First-principles data

Q: What does r²SCAN give for Ga3AlN4 (Amm2) (-1.5% uniaxial strain along [001])?
A: The calculated direct band gap is 2.689 eV.
When Ga3AlN4 (alloy, P63mc) is measured, the band gap is 3.95 eV (film, 106 nm, 300 K, spectroscopic ellipsometry).

Task: estimate the SCAN0 result for monoclinic potassium silanide (P2_1/m).
Answer: calculated direct band gap 3.875 eV

Task: estimate the LC-ωPBE result for CaS2 (Immm).
Answer: calculated direct band gap 8.287 eV, Voigt–Reuss–Hill shear modulus 14.31 GPa, E_VRH 39.23 GPa, isotropic Poisson ratio (VRH) 0.370, speed of sound (longitudinal, polycrystalline) 5.308 km/s and polycrystalline transverse sound velocity 2.408 km/s

Q: What does MS-PBEl give for rhombohedral In3Ga2Al2As7 (indium gallium aluminum arsenide) (R3m)?
A: The calculated direct band gap is 0.394 eV.

Task: estimate the DD-r²SCANH result for orthorhombic WSnO4 (tungsten tin oxide) (Pnna) (+1.5% biaxial strain in the (001) plane).
Answer: calculated direct band gap 2.868 eV
Experiment gives unstrained WSnO4 (β, cubic, P213) a band gap of 2.6 eV.

Task: estimate the vdW-DF2 result for Li2O (Pnma).
Answer: calculated direct band gap 5.248 eV

Q: What does rev-vdW-DF2 give for orthorhombic strontium orthogermanate (Ama2) (-3% biaxial strain in the (010) plane)?
A: The calculated direct band gap is 3.239 eV.

Task: estimate the WC result for β-rubidium silanide.
Answer: calculated direct band gap 2.094 eV

Q: What does MN12-SX give for rocksalt gallium nitride (Fm-3m)?
A: The calculated direct band gap is 4.192 eV.
Experiment gives GaN (wurtzite, P63mc) a band gap of 3.4 eV (optical).

Q: What does GW (G0W0@PBEsol) give for rhombohedral ordered Cs1.5Li1.5As (R-3m)?
A: The calculated direct band gap is 2.261 eV.

Task: estimate the GFN1-xTB (tight binding) result for monoclinic ordered Ge0.625Si0.375 (Pm) (+1.2% biaxial strain in the (001) plane).
Answer: calculated direct band gap 0.273 eV

Task: estimate the PBEsol result for FrGaO2 (I-42d) (-3.6% biaxial strain in the (001) plane, other dimensions held).
Answer: calculated direct band gap 3.232 eV